When La2NiSiS6 [P4/mmm] is calculated with PET-OMat-S (machine-learned potential), the formation energy is -1.1 eV/atom. We ran GGA-PBEsol on La2ScAlO6 [P-6m2] and found that its computed band gap is 3.2 eV. We ran LDA (VWN) on ordered CdSe0.25S0.75 [P4/mmm] (remark: doubtful) and found that its density of states within about 0.2 eV of the Fermi level is 0.111 states/eV per atom. When 2H-GaCuO2 [P63/mmc] (at a pressure of 3 GPa) is calculated with GGA-PBE, the volume is 11 Å³/atom. In the lab, GaCuO2 (R-3m) at ambient pressure shows a volume of 11.32 Å³/atom (diffraction). When K2S [Pnma] is calculated with mBJ (remark: doubtful), the hole mass (harmonic mean over directions) is 3.008 m_e. We ran GGA-PBEsol on Ba3Ti2SnO9 [Pmm2] ([010] axis strained uniaxially by +3%) and found that its electron effective mass is 0.79 m_e. We ran SevenNet-l3i5 (machine-learned potential) on Mg2Ti3O8 [P63mc] ([0001] axis strained uniaxially by +1.5%) and found that its volume is 11 Å³/atom. We ran GGA-PBE on rocksalt cadmium telluride [Fm-3m] and found that its volume is 29 Å³/atom. Measurements on CdTe (F-43m) find a volume of 34.01 Å³/atom (diffraction).